Computed values

Mg11Al2O2(NH)2(CN2)9Cl2 (#164)
functional: r2SCAN+rVV10
calculated band gap: 0.5 eV

MgNiTa4O12 (#65)
functional: PBE0
calculated band gap: 5.2 eV

NaCa13Cm(O2)15 (#79)
functional: r2SCAN
calculated band gap: 3.7 eV

vanadia (V2O5) (#11)
functional: HSE06
calculated band gap: 3.2 eV
experiment: V2O5 (Pmmn): band gap = 2.23 eV

schafarzikite-type zinc antimonite
functional: r2SCAN
calculated band gap: 3.0 eV

NaBi15O8F32 (#1)
functional: HSE06
calculated band gap: 2.0 eV

AlGeTe (#166)
functional: HSE06
calculated band gap: 1.2 eV

LiIn3As2Te2 (P-4m2)
functional: HSE06
calculated band gap: 1.1 eV

NiPt4Cu (#156)
functional: r2SCAN
calculated band gap: 0.0 eV

Be3Ga2Si6O18 (#21)
functional: HSE06
calculated band gap: 6.3 eV

zinc hexathiohypodiphosphate (Zn2P2S6) (#2)
functional: HSE06
calculated band gap: 4.0 eV
experiment: Zn2P2S6 (C2/m): band gap = 3.5 eV

La2Ni2Se (#166)
functional: r2SCAN
calculated band gap: 0.0 eV

CuAlSi2As4 (I-4)
functional: DD-RSH-CAM with spin-orbit coupling
calculated band gap: 1.4 eV

PbMgIn4Te4I4 (P3m1)
functional: HSE06
calculated band gap: 1.5 eV

trizinc diborate (Zn3(BO3)2) (#58)
functional: HSE06
calculated band gap: 4.8 eV

magnesium chromate(VI) (MgCrO4) (#63)
functional: HSE06
calculated band gap: 3.9 eV

CsTa28Nb16Bi8 (P4/mmm)
functional: r2SCAN
calculated band gap: 0.0 eV

RbB4CN3 (#189)
functional: r2SCAN
calculated band gap: 1.0 eV

SrLa12Sn2TcO24 (#148)
functional: HSEsol
calculated band gap: 2.0 eV

LaNb3O9 (#12)
functional: HSE06
calculated band gap: 3.2 eV
experiment: LaNb3O9 (perovskite): band gap = 3.22 eV

TiZnGa2 (#51)
functional: r2SCAN
calculated band gap: 0.0 eV

InF (Fm-3m)
functional: r2SCAN
calculated band gap: 1.1 eV

TlAg16Al15Se24S8 (#1)
functional: r2SCANh
calculated band gap: 2.1 eV

MgS5Cl4 (P1)
functional: HSE06
calculated band gap: 3.0 eV